Within DFT-HSE06, Sn$_{2}$TiS$_{3}$Te$_{3}$ (space group P3m1) (lattice parameters set to Sn$_{2}$ZrS$_{3}$Te$_{3}$ values) is found to have a computed energy band gap of 0.00 eV.
the cesium mercury gallium fluoride CsHgGaF$_{6}$ (space group P312) ([11$\bar{2}$0]–[1$\bar{1}$00] shear strain: +3%) was studied in SCAN0, where its computed energy band gap equals 6.22 eV.
Within HSE06+D3, C34H54Te2 (space group P-1) is found to have a computed energy band gap of 2.75 eV.
TaW$_{2}$S$_{2}$Se$_{4}$ (space group P3m1) (at 1 gigapascals) was studied in DFT-r2SCAN, where its computed energy band gap equals 0.00 eV.
the Ti-Cu-Al compound Ti$_{4}$CuAl (space group P4/mmm) ((110)-plane biaxial strain: +1.5%) was studied in vdW-DF3-opt1, where its computed energy band gap equals 0.00 eV.
Within WC, the indium aluminum selenide InAlSe$_{2}$ (space group I$\bar{4}$2d) is found to have a computed energy band gap of 1.37 eV.
ZnGaF5 (space group Immm) (+3% uniaxial strain along [100]) was studied in DFT-PBEsol, where its computed energy band gap equals 3.64 eV.
Within DFT-r2SCAN, Ta5V3N6 (space group C2/m) is found to have a computed energy band gap of 0.00 eV.
Within HSEsol, the lead tin mercury sulfide Pb$_{2}$Sn$_{2}$HgS$_{5}$ (space group Cm) ((001)-plane biaxial strain: +0.5%) is found to have a computed energy band gap of 0.92 eV.
Within DFT-HSE06, NaAlSe2 (space group P-3m1) is found to have a computed energy band gap of 2.74 eV.
Within RS-DDH, C$_{9}$H$_{9}$ClO$_{3}$ (space group P2$_{1}$) (at 2 gigapascals) is found to have a computed energy band gap of 5.63 eV.
Within DFT-HSE06, the Ti-Nb-Ga compound TiNb$_{3}$Ga$_{4}$ (space group Pmm2) ((001)-plane biaxial strain: +2%) is found to have a computed energy band gap of 0.00 eV.
Within RS-DDH, Rb2KCs3O6 (space group Imm2, no. 44) is found to have a computed energy band gap of 4.48 eV.
Within HSEsol, C$_{6}$H$_{12}$Te$_{2}$ (space group P$\bar{1}$) is found to have a computed energy band gap of 1.51 eV.
Within DD-RSH-CAM, In2W3O12 (space group Pbcn) (+3% biaxial strain in the (001) plane) is found to have a computed energy band gap of 8.43 eV.
SrCaPd$_{2}$Al$_{4}$Si$_{2}$ (space group C2) was studied in HSE03+SOC, where its computed energy band gap equals 0.00 eV.
BaZnPb2 (space group I4/mmm) (+0.5% uniaxial strain along [110]) was studied in DFT-r2SCAN, where its computed energy band gap equals 0.00 eV.
Zr2MnCu (space group Immm) (+3% biaxial strain in the (001) plane) was studied in DFT-r2SCAN, where its computed energy band gap equals 0.00 eV.
AgAlSe$_{2}$ (silver aluminum selenide) (space group Pna2$_{1}$) (lattice parameters set to AgAlS$_{2}$ values) was studied in vdW-DF-cx (remark: doubtful: a control may not isolate what it is meant to, or may not be quite as described), where its computed energy band gap equals 1.87 eV. Measurements on unstrained AgAlSe2 (I-42d) find a band gap of 2.7 eV (powder, diffuse reflectance).
Within DFT-HSE06, the Ni-Ag-Sn-Pb compound Ni$_{6}$Ag$_{2}$SnPb$_{11}$ (space group Pm) is found to have a computed energy band gap of 0.00 eV.
AsS (arsenic monosulfide) (space group Fm$\bar{3}$m) was studied in SCAN+rVV10, where its computed energy band gap equals 0.00 eV. In the lab, AsS (realgar, P21/c) shows a band gap of 2.5 eV.
Within DFT-r2SCAN, ZrS$_{2}$O$_{8}$ (space group C2/m) is found to have a computed energy band gap of 3.86 eV.
GaAl3As4 (space group R3m) (-3% biaxial strain in the (0001) plane) was studied in HSEsol, where its computed energy band gap equals 1.66 eV. Experimentally, unstrained Ga0.25Al0.75As (alloy, F-43m) has a band gap of 2.0 eV (300 K, indirect, Schottky barrier photoresponse).
Within B3LYP, In$_{2}$GaP$_{2}$As (space group Cm) is found to have a computed energy band gap of 1.39 eV.